Experimentally, Cl6 K2 Ta1 (Fm-3m) has a volume of 27.72 Å³/atom (293 K, diffraction).
Task: estimate the DFT-r2SCAN result for Cl6 K2 Ta1 (Fm-3m).
Answer: mean atomic volume 26.7 Å³ per atom

Q: What does HSE06+D3(BJ) give for C17H22B10 (P-1) (at 1 GPa)?
A: The theoretical band-gap energy is 2.60 eV.

Task: estimate the MS1 result for SnGe2 (P6222).
Answer: density of states N(E) averaged over approximately EF ± 0.2 eV 0.448 states/eV per atom

Q: What does PET-OMat-S (machine-learned potential) give for Cd2 Co1 (Fddd)?
A: The mean atomic volume is 18.2 Å³ per atom.

Task: estimate the DFT-r2SCAN result for Al3 Co3 Cu1 (R3m) (+3% strain along the [0001] axis, no transverse cell relaxation).
Answer: density of states N(E) averaged over approximately EF ± 0.2 eV 0.572 states/eV per atom, spin polarization near the Fermi level -48.06 % and largest atomic spin magnetic moment 2.013 μB

In experiments on La4Ni3O8 (I4/mmm) at ambient pressure, the volume is 13.72 Å³/atom (diffraction).
Q: What does PET-OMAD-S (machine-learned potential) give for La4Ni3O8 (I4/mmm) (at 4 GPa)?
A: The mean atomic volume is 12.9 Å³ per atom.

Task: estimate the DFT-r2SCAN result for B2 Ni2 Pd1 Ru1 (Fmm2) (-2.4% isotropic strain within the (010) plane).
Answer: mean atomic volume 9.8 Å³ per atom

Q: What does DFT-PBEsol give for O2 S1 Yb2 (P-3m1) (pressure: 6 GPa)?
A: The mean atomic volume is 14.5 Å³ per atom.